Within r2SCAN, Mg2Rh (C2/c) is found to have a calculated band gap of 0.00 eV.
Al3Co2Mg (P4/mmm) (with the lattice vectors of MgRu2Al3) was studied in SCAN, where its calculated band gap equals 0.00 eV.
Within SevenNet-0+D3(BJ) (machine-learned potential), n = 2 Ruddlesden–Popper O7Sr3Ti2 is found to have an energy of formation of -3.23 eV per atom.
Al2CuPdTa2 (C2/m) was studied in r2SCAN (remark: without LO-TO splitting), where its top optical phonon equals 497 cm⁻¹.
Experiment gives unstrained MgGeO3 (Pbca) an optical gap of 5.68 eV (polycrystal, 295 K, diffuse reflectance). ilmenite-type magnesium metagermanate (R-3) (-3% uniaxial strain parallel to [0001]) was studied in r²SCAN0, where its calculated band gap equals 7.18 eV.
Within HISS, K2LiNaSSe (Pmm2) is found to have a calculated band gap of 3.93 eV.
VP4 (C2/c) (-0.8% biaxial strain in the (100) plane) was studied in LDA, where its volume equals 15.0 Å³ per atom.
Within PET-OMAD-S (machine-learned potential), digallium pentatelluride (I4/m) is found to have a volume of 30.0 Å³ per atom.
CdHgZn3S5 (Imm2) was studied in PBEsol, where its transverse speed of sound in a polycrystal equals 2.215 km/s and its elastic Debye temperature equals 266.8 K.
Cd3Zn3SeTe5 (P3m1) (+3% uniaxial strain along [0001]) was studied in r²SCANh, where its calculated smallest direct gap equals 1.130 eV.
Within HSE06, BaCaPd (P2_1/m) is found to have an energy of formation of -0.55 eV per atom.
Within SevenNet-0 (machine-learned potential), CsCl-type RhIn (Pm-3m) (-3% biaxial strain in the (001) plane, other dimensions held) is found to have a lowest optical phonon at the zone centre (negative if imaginary) of 173.4 cm⁻¹.
FeMgPt2 (P4/mmm) was studied in revTPSS, where its calculated band gap equals 0.00 eV.
AlGa2InO6 (R-3) was studied in DSH, where its calculated band gap equals 5.86 eV.
Within PET-OMAD-S+D3(BJ) (machine-learned potential), Cd5PbS4Se2 (P3m1) (remark: without LO-TO splitting) is found to have a top optical phonon of 307 cm⁻¹.
Within PBEsol, BaS (P63/mmc) is found to have an elastic constant C33 of 102.4 GPa, an elastic constant C44 of 26.77 GPa, a Poisson's ratio (Hill average) of 0.280, a longitudinal speed of sound in a polycrystal of 4.097 km/s, a transverse speed of sound in a polycrystal of 2.265 km/s and an elastic Debye temperature of 238.9 K.